First-principles data

## YNbO4 in P21
GGA-PBEsol results
volume: 11.8 Å³/atom
observed: YNbO4 (C2/c): volume 12.22 Å³/atom (diffraction)

## tetragonal Bi1 O6 Sr2 Ta1 in P4/mmm, no. 123
r²SCAN results
volume: 15.2 Å³/atom

## MgHgZn2Te4 in P-4m2
PBE+D3 results
volume: 32.1 Å³/atom

## tetragonal Ba2 O6 Ru1 Ti1 in P4/mmm, no. 123
GGA-PBEsol results
volume: 12.5 Å³/atom

## tetragonal S1 Se2 Zn3 in P4/nmm, no. 129
rev-vdW-DF2 results
volume: 21.4 Å³/atom

## Mg2Br3I in P3m1, at 1 GPa
PET-OMat-S+D3(BJ) (machine-learned potential) results
volume: 26.9 Å³/atom

## monoclinic Ag1 Au3 Cu2 Sn2 in Pm, no. 6, biaxial ε∥ = +1.5%, (001) plane
PET-MAD-S 1.6 (machine-learned potential) results
volume: 18.2 Å³/atom

## monoclinic Cd4 S1 Se2 Te1 in Pm, no. 6, +0.75% uniaxial deformation along [010]
Stillinger-Weber (force field) results
volume: 28.5 Å³/atom